Calculated properties

crystal, symmetry, case, theory, remark, result, expt.
hexagonal LiO, "P6_3/mmc, #194", -, GGA-PBEsol, -, strong-absorption onset (α = 10 μm⁻¹) 4.149 eV; optical reflectance for 589 nm light 10.95 %; refractive index at 589 nm 1.988; imaginary refractive index (589 nm) 0.032; refractive index at 193 nm 1.830; imaginary refractive index (193 nm) 0.016, -
Bi4Ge3O12, I4/mmm, +4.5% uniaxial strain along [110], TASK, -, strong-absorption onset (α = 10 μm⁻¹) 4.954 eV; optical reflectance for 589 nm light 15.19 %; refractive index at 589 nm 2.277; imaginary refractive index (589 nm) 0.000; refractive index at 193 nm 2.852; imaginary refractive index (193 nm) 1.413, "unstrained Bi4Ge3O12 (I-43d): refractive index 2.109 (at 589 nm, sodium D line)"
Hf2PbSrO6, "Pmma, #51", "ordered, space group Pmma, 67% unlike pairs", PBE0, doubtful, strong-absorption onset (α = 10 μm⁻¹) 5.785 eV, -
InLuC3N6, "R3, #146", -, r²SCAN, -, strong-absorption onset (α = 10 μm⁻¹) 3.870 eV; optical reflectance for 589 nm light 12.70 %; refractive index at 589 nm 2.107; imaginary refractive index (589 nm) 0.000; refractive index at 193 nm 2.013; imaginary refractive index (193 nm) 0.918, -
Pb3SeTe2, "I4/mmm, #139", -, GW (G0W0@HSE06), -, strong-absorption onset (α = 10 μm⁻¹) 1.612 eV; optical reflectance for 589 nm light 59.09 %; refractive index at 589 nm 6.622; imaginary refractive index (589 nm) 2.580; refractive index at 193 nm 1.174; imaginary refractive index (193 nm) 1.173, -
MoSr3O6, "C2/m, #12", external pressure of 10 GPa, GGA-PBEsol, -, strong-absorption onset (α = 10 μm⁻¹) 2.937 eV; optical reflectance for 589 nm light 17.45 %; refractive index at 589 nm 2.435; imaginary refractive index (589 nm) 0.000; refractive index at 193 nm 2.240; imaginary refractive index (193 nm) 0.171, -
Sr2MgMoO6, P-1, -, HSE, -, strong-absorption onset (α = 10 μm⁻¹) 4.137 eV; optical reflectance for 589 nm light 14.27 %; refractive index at 589 nm 2.214; imaginary refractive index (589 nm) 0.000; refractive index at 193 nm 1.487; imaginary refractive index (193 nm) 0.867, -
InScY2Na4S8, "C2/m, #12", +3% biaxial strain parallel to (100), r²SCAN, -, strong-absorption onset (α = 10 μm⁻¹) 3.000 eV; optical reflectance for 589 nm light 18.98 %; refractive index at 589 nm 2.542; imaginary refractive index (589 nm) 0.069; refractive index at 193 nm 2.190; imaginary refractive index (193 nm) 1.667, -
Li2TlAsS4, I-42m, +0.5% biaxial strain in the (100) plane, GGA-PBEsol, -, strong-absorption onset (α = 10 μm⁻¹) 2.614 eV; optical reflectance for 589 nm light 25.59 %; refractive index at 589 nm 3.023; imaginary refractive index (589 nm) 0.255; refractive index at 193 nm 1.681; imaginary refractive index (193 nm) 2.035, -
CdAu2SiSe4, "Pmn2_1, #31", -, GW (G0W0@HSE06), -, strong-absorption onset (α = 10 μm⁻¹) 3.167 eV; optical reflectance for 589 nm light 24.11 %; refractive index at 589 nm 2.930; imaginary refractive index (589 nm) 0.000; refractive index at 193 nm 2.131; imaginary refractive index (193 nm) 1.752, -
Mg2PbSnSe2Te2, "P3m1, #156", "-3% equibiaxial strain in (0001), other strain components zero", TASK, -, strong-absorption onset (α = 10 μm⁻¹) 2.982 eV; optical reflectance for 589 nm light 23.06 %; refractive index at 589 nm 2.847; imaginary refractive index (589 nm) 0.000; refractive index at 193 nm 1.111; imaginary refractive index (193 nm) 1.736, -
CaCsSbCl6, "P312, #149", +1% biaxial strain parallel to (0001), r²SCAN, -, strong-absorption onset (α = 10 μm⁻¹) 3.913 eV; optical reflectance for 589 nm light 9.163 %; refractive index at 589 nm 1.868; imaginary refractive index (589 nm) 0.000; refractive index at 193 nm 1.644; imaginary refractive index (193 nm) 1.997, -